With HSE06, on the structure from r2SCAN+U, of the electrons alone, at long wavelengths, we obtain for ScV2O6 (Cm, no. 8) a refractive index of 2.251 and a birefringence of 0.258.

Calculations on ScRh6SiP3 (P-6) with DFT (PBEsol) yield a resistivity at 300 K of a square wire 8 nm wide of 124.5 μΩ cm.

Calculations on Hf2Ge (I4/mcm, no. 140) with r2SCAN meta-GGA yield a product of λ and the phonons' mean square energy in r2SCAN of 79 meV² and a logarithmic mean energy of the phonons that couple of 14.3 meV.

With r2SCANh, we obtain for orthorhombic lanthanum yttriate an electronic permittivity of 4.06, a lowest optical vibration at Γ of 67 cm⁻¹ and a highest vibration at Γ, with the longitudinal shift of 622 cm⁻¹.

With r2SCAN meta-GGA, we obtain for ScRu2Al (Fm-3m, no. 225) (spin-orbit: if heavy) a phonon-limited resistivity at 300 K along the best direction in r2SCAN, with any correction for spin-orbit coupling of 20.24 μΩ cm, a ratio of the highest to the lowest resistivity by direction in r2SCAN, with any correction for spin-orbit coupling of 1.00, a phonon-limited resistivity at 77 K by Ziman's formula in r2SCAN, with any correction for spin-orbit coupling of 3.10 μΩ cm, a rise of the phonon-limited resistivity with temperature at 300 K in r2SCAN, with any correction for spin-orbit coupling of 0.364 % per K, a Drude lifetime of the electrons at 300 K in r2SCAN, with any correction for spin-orbit coupling of 7.4 fs and a plasma energy in r2SCAN, with any correction for spin-orbit coupling of 5.72 eV.

With time-dependent r2SCAN, we obtain for spinel magnesium cobaltite a main peak of electron energy loss by TDDFT of 25.9 eV.

With Ziman's formula (on r2SCAN's electron-phonon coupling, with PBEsol's spin-orbit correction), we obtain for Sc2HfN3 (P-3m1, no. 164) a rise of the phonon-limited resistivity with temperature at 300 K in r2SCAN, with any correction for spin-orbit coupling of 0.493 % per K.

Calculations on CsGaS2-mC16 (C2/c) with perturbation theory (r2SCAN) yield an electronic permittivity, as AMSET was given it of 3.7.

Calculations on Li2ZnSnS4 (Pc, no. 7) with r2SCAN meta-GGA yield a lattice thermal conductivity in its best direction at 300 K by the Boltzmann equation in r2SCAN of 8.82 W/(m K).

With r2SCAN meta-GGA, we obtain for Hf2ZrGeO8 (I-42m, no. 121) an electronic permittivity of 4.61, a lowest optical vibration of 88 cm⁻¹ and a highest vibration at Γ, with the longitudinal shift of 795 cm⁻¹.

Calculations on tetragonal silver indium disulfide with AMSET without the carriers' screening of phonons (r2SCAN's bands fitted to HSE06's, with spin-orbit coupling) yield a mobility of electrons at 600 K by AMSET of 120 cm²/(V s), a peak power factor with electrons at 600 K by AMSET of 4.5 μW/(cm K²), a Seebeck coefficient with 10¹⁹ electrons per cm³ at 600 K by AMSET of -175 μV/K, a peak figure of merit with electrons at 600 K for an assumed lattice of 0.22, a mobility of electrons at 600 K by AMSET along the second-best axis of 115 cm²/(V s) and a rate at which polar phonons scatter electrons in the pure crystal at 600 K of 69.4 per ps.

Calculations on delafossite copper(I) chromite with r2SCAN+U (remark: without scattering by spins) yield a lattice thermal conductivity along a at 300 K by the Boltzmann equation in r2SCAN+U of 62.26 W/(m K), a lattice thermal conductivity along b at 300 K by the Boltzmann equation in r2SCAN+U of 62.26 W/(m K), a lattice thermal conductivity along c at 300 K by the Boltzmann equation in r2SCAN+U of 73.35 W/(m K), a lattice thermal conductivity in its best direction at 300 K by the Boltzmann equation in r2SCAN+U of 73.35 W/(m K) and a mean lattice thermal conductivity with one isotope of each element at 300 K by the Boltzmann equation in r2SCAN+U of 68.13 W/(m K). In experiments on it, the thermal conductivity is 5.5 W/(m K) (polycrystal, 300 K).